According to r²SCAN, monoclinic HgZn<sub>3</sub>SSe<sub>3</sub> [Cm, No. 8] (+2.4% (001) biaxial strain, out-of-plane dimension fixed) has a mean NN distance of 2.464 Å, a shortest center-to-vertex distance in the Zn coordination polyhedron of 2.374 Å and a distance from Zn to its farthest first-shell neighbor of 2.519 Å.
At the r²SCAN level, orthorhombic Mg<sub>3</sub>P<sub>2</sub>O<sub>8</sub> [Cmce, No. 64] shows an average volume per atom of 9.8 Å³ per atom. When Mg3P2O8 (P21/c) is measured, the volume is 12.18 Å³/atom (diffraction).
At the DFT-LDA level, monoclinic PtPdSe<sub>3</sub>S [Cm, No. 8] shows a DOS near E<sub>F</sub> (about ±0.4 eV) of 0.221 states/eV per atom.
According to r²SCAN, orthorhombic LaTaN<sub>2</sub>O [Fmmm, No. 69] (+0.75% isotropic strain within the (001) plane) has an average volume per atom of 13.3 Å³ per atom.